Simulation summary

Calculations on ordered In₀.₅Ga₀.₅N (space group P4̄m2, tetragonal) ((001) biaxial strain, ε = +0.5%) with GGA-PBEsol yield a lattice strain perpendicular to the (001) planes of -0.598 %.
With GGA-PBEsol, we obtain for NaCrO2 (space group C2/m) (-1.5% biaxial strain in the (001) plane) a harmonic mean of the directional hole effective masses of 2.264 m_0, a largest on-site spin moment of 2.651 Bohr magnetons, a strain energy per atom of 4.544 meV/atom and an average of the two in-plane principal stresses (tension taken as positive) of -4.649 GPa.
Calculations on tungsten(VI) sulfide (space group P6/mmm, hexagonal) with HSEsol yield a calculated band gap Eg of 0.00 eV.
Calculations on ordered In₀.₅Al₀.₅Sb (space group P4̄m2, tetragonal) ((001) biaxial strain, ε = -2.25%) with HSE06@PBE yield a calculated band gap Eg of 0.95 eV.
With MACE-MPA-0 (machine-learned potential), we obtain for CoCu (space group R-3m) a formation energy from the elements of 0.13 eV/atom.
With HSE06@PBE, we obtain for a sheet of CdTeMoO6 an E_vac − E_CBM of 4.22 eV.
With r2SCAN+D3(BJ), we obtain for InGaAlP₃ (space group Imm2, orthorhombic) a calculated band gap Eg of 1.82 eV.
With PBE+D3(BJ), we obtain for VOF3 (space group Pnc2) (-1.5% biaxial strain in the (100) plane) a maximum first-shell F–neighbour separation r_max of 1.913 Å and a lattice strain perpendicular to the (100) planes of 0.249 %.
With GGA-PBE, we obtain for Na₃Ag₂F₅ (space group Immm, orthorhombic) (+2% uniaxial strain parallel to [001]) a maximum first-shell Na–neighbour separation r_max of 2.444 Å and an average Poisson strain of -0.733 %.
Calculations on Cr2FeRuN (space group P4/mmm) with r2SCAN+rVV10 yield a calculated band gap Eg of 0.00 eV.
When InN (P63mc) is measured, the band gap is 0.7 eV (photoluminescence). Calculations on wurtzite indium mononitride with LAK yield a calculated band gap Eg of 0.23 eV.
In the lab, CuAlO2 (R-3m) shows a bulk modulus of 200 GPa (high-pressure X-ray diffraction). With GGA-PBE, we obtain for delafossite CuAlO2 (space group R-3m) a K0 of 168 GPa.
In experiments on unstrained Mg2Sn (antifluorite, Fm-3m), the highest zone-centre phonon is 221 cm⁻¹ (ceramic, 300 K, Raman spectroscopy). With r²SCAN, we obtain for antifluorite dimagnesium stannide (+4.5% [001]/[110] shear strain) (remark: without LO-TO splitting) a highest phonon wavenumber at q = 0 (without LO–TO splitting) of 232 cm⁻¹.
Calculations on ScCu₄Al₈ (space group I4/mmm, tetragonal) with r²SCAN yield a ρ of 4.515 g/cm³, an average nearest-neighbour interatomic distance of 2.596 Å, a unit-cell parameter a of 8.665 Å, a c of 5.046 Å and a Sc-site bond length averaged over the 20 nearest neighbours of 3.183 Å.
With GGA-PBEsol, we obtain for ScAl₅N₆ (space group C2/m, monoclinic) (-1% uniaxial strain parallel to [010]) a maximum first-shell Sc–neighbour separation r_max of 2.155 Å and an average Poisson strain of 0.174 %.
Measurements on ZnTe (zinc blende, F-43m) find a highest zone-centre phonon of 177 cm⁻¹ (single crystal, 300 K, off-resonance Raman). With PBE+D3, we obtain for zinc telluride (space group P6₂22, hexagonal) (remark: without LO-TO splitting) a highest phonon wavenumber at q = 0 (without LO–TO splitting) of 206 cm⁻¹.
With AM05, we obtain for NiPdSi₂ (space group P2₁, monoclinic) ((100) biaxial strain, ε = +4.5%) a near-Fermi-level density of states (DOS, window half-width ≈ 0.2 eV) of 0.241 states/eV per atom.
Calculations on a two-dimensional structure of ordered Sn₀.₅Ge₀.₅Se₂ with PW91 yield a calculated band gap Eg of 0.26 eV.
With SevenNet-l3i5 (machine-learned potential), we obtain for YSc₂In₂N₅ (space group P1̄, triclinic) a formation energy from the elements of -0.99 eV/atom.
Calculations on YRe₂SiC (space group Cmcm, orthorhombic) (ε = +1.5% along [100], all other strain components zero) with revPBE yield a near-Fermi-level density of states (DOS, window half-width ≈ 0.2 eV) of 0.437 states/eV per atom.
Measurements on Ta (Im-3m) find a C44 of 82.5 GPa (single crystal), a Poisson's ratio of 0.351 (bcc), a longitudinal speed of sound of 4.1 km/s (polycrystal, 293 K), a transverse speed of sound of 2040 m/s, or 2.04 km/s (polycrystal) and a Debye temperature of 230 K (approximate value). With GGA-PBE, we obtain for Ta (space group Im-3m) a second-order elastic constant C44 of 79.11 GPa, a polycrystalline Poisson's ratio ν (Hill average) of 0.347, an isotropic aggregate VP of 4.160 km/s, an aggregate shear-wave velocity VS of 2.015 km/s and a Debye temperature from elastic constants of 255.9 K.
With GGA-PBE, we obtain for CoNi₃Si₈ (space group Pmmm, orthorhombic) ((001) biaxial strain, ε = +1%) a V/N of 13.4 Å³ per atom.
With GGA-PBE, we obtain for CsCl-type cobalt monosilicide (space group Pm3̄m, cubic) a V/N of 10.9 Å³ per atom.
Calculations on LiBaP (space group P6̄2m, hexagonal) ((0001) biaxial strain, ε = +2.4%) with GGA-PBEsol yield a strain energy per atom of 5.098 meV/atom and an average of the two in-plane principal stresses (tension taken as positive) of 1.331 GPa.